First-principles data

Sn3Si5 (P-43m); DFT (PBEsol); calculated direct band gap: 0.528 eV
SnCuO2, sheet, uniaxial strain of +1.2% in the sheet plane, transverse to the shortest primitive vector; PBE+D3(BJ) (remark: doubtful); E_vac − EF: 5.09 eV
Al2BN3, sheet, in-plane εxx = εyy = +2%; PBE+D3; lowest optical phonon frequency at Γ (imaginary shown as negative): 217.8 cm^-1
Li9Ge4 (P63/mmc), +2.4% uniaxial strain along [0001]; revTPSS; DOS within ~0.4 eV of EF: 0.212 states/eV per atom
rock-salt TiC (Fm-3m), at 3 GPa; r2SCAN meta-GGA; calculated band gap: 0.00 eV
CsKMoF6 (F-43m); r2SCAN meta-GGA; DOS within ~0.2 eV of EF: 0.821 states/eV per atom; spin polarization ratio near the Fermi energy: 100 %; largest on-site spin moment: 1.728 Bohr magnetons
SrLuAl4Ge4 (P2/m); PET-MAD-S 1.6 (machine-learned potential); V/N: 21.5 Å^3/atom
silicon dioxide (SiO2) (P6_322), at 6 gigapascals; DFT (PBE); calculated direct band gap: 5.729 eV; vs expt.: SiO2 (P42/mnm) at ambient pressure: optical gap = 8.75 eV (single crystal, 290 K, optical absorption threshold)
FeGa2 (P4/mmm), constrained to the FeSi2 lattice; DFT (PBEsol); net magnetic moment μ: 0.15 μ_B/atom
Mg4HfSiO8 (F-43m); r2SCAN meta-GGA; GH: 75.71 GPa; Hill Young's modulus EH: 196.7 GPa; elastic tensor component C11: 245.6 GPa; elastic tensor component C12: 121.8 GPa; elastic tensor component C44: 86.65 GPa
GeBi4Te7 (P-3m1); HSE06 hybrid DFT; calculated band gap: 0.70 eV; vs expt.: band gap = 0.21 eV (powder, temperature dependence of resistivity in the intrinsic region)
L12 Pt3Fe; EAM (force field) (remark: not the ground state); V/N: 13.9 Å^3/atom; vs expt.: volume = 14.42 Å³/atom (diffraction)
Sr2Zr2P3Cl3 (Amm2), at 2 gigapascals; DFT (PBEsol); DOS within ~0.2 eV of EF: 0.107 states/eV per atom
Ta2TiC3 (Immm), -1.5% biaxial strain in the (010) plane; DFT (PBE); V/N: 10.6 Å^3/atom
InVO3 (R32); DFT (PBE); DOS within ~0.2 eV of EF: 0.483 states/eV per atom; spin polarization ratio near the Fermi energy: 98.37 %
Ge3Si3N8 (P-6), (0001)-plane biaxial strain: +1.2%; DFT (PBEsol); energy relative to the unstrained structure: 4.719 meV per atom; mean in-plane stress σ∥ (positive = tensile): 5.469 GPa